Compound; Space group; Case; Method; Remark; Result; measured
HfGe₂SiO₈; C2/m, monoclinic; -; vdW-DF2; doubtful: it includes the strain energy of another functional's geometry; E_f -2.23 eV/atom; -
HfCo2Si; P4/mmm; -0.5% uniaxial strain along [110]; DFT (PBEsol); -; average lateral strain 0.163 %; -
AlB₃As₄; Imm2, orthorhombic; -; r²SCAN+rVV10; -; computed E_g 0.27 eV; -
TaZrTi2O8; Cmm2; -; WC; doubtful: it includes the strain energy of another functional's geometry; E_f -3.11 eV/atom; -
CdI2-type hafnium disulfide; -; +1.5% biaxial strain in the (0001) plane; hybrid DFT (HSE06); -; computed lowest direct band-gap energy E_dir 2.647 eV; -
tin monoxide; Pmn2₁, orthorhombic; -; PBE+D3(BJ); -; computed lowest direct band-gap energy E_dir 1.864 eV; SnO (P4/nmm): smallest direct gap 2.27 eV
Sr₂SnS₄; Ama2, orthorhombic; -; PET-MAD-S 1.6 (machine-learned potential); -; atomic volume 27.2 Å3/atom; volume 26.61 Å³/atom (diffraction)
Ag₂ClF; P4/mmm, tetragonal; -; DFT (r2SCAN); -; electron effective mass 0.35 m0; -
ferroelectric orthorhombic zirconia; -; +3% uniaxial strain along [010]; DFT (PBE); -; "a 5.279 Å; cell parameter along the b axis 5.256 Å; cell parameter along the c axis 5.092 Å; ρ 5.792 g/cm^3; average nearest-neighbor distance 2.099 Å; shortest Zr nearest-neighbour distance 2.075 Å"; "ZrO2 (Pca21): a = 5.26, b = 5.068, c = 5.077 Å (diffraction, on the paper's own axes); unstrained ZrO2 (monoclinic, P21/c): density 5.89 g/cm³ (298 K)"
MoCrSi2; P21; -; vdW-DF; -; electronic density of states near the Fermi level (within about 0.2 eV) 0.958 states/eV per atom; -
SnMoO₄F₂; Pmmm, orthorhombic; -; DFT (PBE); -; atomic volume 15.6 Å3/atom; -
ordered Ga₀.₅Al₀.₅P; Pmn2₁, orthorhombic; -3% biaxial strain in the (001) plane; PET-OMAD-S+D3(BJ) (machine-learned potential); -; atomic volume 19.2 Å3/atom; -
ZnSnSeTe; P6̄m2, hexagonal; -; HSEsol; -; computed E_g 0.71 eV; -
magnesium titanate; I4/mcm, tetragonal; -; PET-OMat-S+D3(BJ) (machine-learned potential); -; atomic volume 10.4 Å3/atom; MgTiO3 (R-3): volume 10.25 Å³/atom (diffraction)
AgSbHf₂O₆; R3, rhombohedral; -; hybrid DFT (HSE06); -; computed lowest direct band-gap energy E_dir 4.491 eV; -
Sr₂TiSnO₆; P4/mmm, tetragonal; -; DFT (PBEsol); -; atomic volume 12.6 Å3/atom; -
Gd₃O₄Br; Cmcm, orthorhombic; -; PBE+U; -; E_f -3.66 eV/atom; -
Al₃P₂As; Pmm2, orthorhombic; +1.2% shear strain between [001] and [100]; DFT (r2SCAN); -; electron effective mass 0.31 m0; -
Ga₂AlAs₃; P3m1, trigonal; -; RPBE; -; "G_VRH 39.42 GPa; polycrystalline Young's modulus (Hill) 96.76 GPa; elastic stiffness constant C11 117.9 GPa; elastic stiffness constant C12 33.13 GPa; elastic stiffness constant C13 26.22 GPa"; -
C54 titanium disilicide; -; -; optB88-vdW; -; atomic volume 14.5 Å3/atom; volume 14.14 Å³/atom (diffraction)
In₂GaAlSe₆; P6̄m2, hexagonal; -; SevenNet-0 (machine-learned potential); -; K_0 54 GPa; -
zirconium tribromide; P6₃/mcm, hexagonal; +1.6% biaxial strain in the (11-20) plane; PBE+D3(BJ); doubtful; electronic density of states near the Fermi level (within about 0.2 eV) 0.419 states/eV per atom; -
TiMoP; Pmn2₁, orthorhombic; +2.4% biaxial strain in the (001) plane; DFT (PBEsol); -; atomic volume 14.4 Å3/atom; -
PtPdTe₂Se₂; Pm, monoclinic; +1.2% uniaxial strain along [010]; MACE-MPA-0 (machine-learned potential); -; atomic volume 23.5 Å3/atom; -
ordered ZnS₀.₅Se₀.₅; P3m1, trigonal; -; DFT (PBE); without LO-TO splitting; highest-frequency Γ mode without LO–TO splitting 285 cm-1; -
GeSSe; P3m1, trigonal; -; DFT (LDA); -; K_0 43 GPa; -
TiPSe₃; R3̄, rhombohedral; -; PBE+D3(BJ); -; "electronic density of states near the Fermi level (within about 0.2 eV) 0.462 states/eV per atom; spin polarization ratio near the Fermi energy 11.48 %; maximum site-projected spin moment 0.762 μB"; -
Bi2TaNbO8; Pm; +1.5% uniaxial strain along [100]; DFT (PBEsol); -; "strain-induced change in total energy 0.321 meV/atom; σ_uniaxial (tensile > 0) 0.842 GPa"; -
Gd₂LaNi₄P₄; Immm, orthorhombic; -; PBE+U; -; atomic volume 16.5 Å3/atom; -
mercuric oxide; P3₂21, trigonal; -; r²SCAN+D3(BJ); -; harmonic average of the effective mass of holes over crystal directions 1.569 m0; -
MoCo; P4/mmm, tetragonal; -; DFT (LDA); -; "electronic density of states near the Fermi level (within about 0.2 eV) 0.920 states/eV per atom; spin polarization ratio near the Fermi energy -38.26 %; maximum site-projected spin moment 1.718 μB"; -
NaBiHf₂O₆; P4mm, tetragonal; -; GW (G₀W₀@PBE); -; computed lowest direct band-gap energy E_dir 3.917 eV; -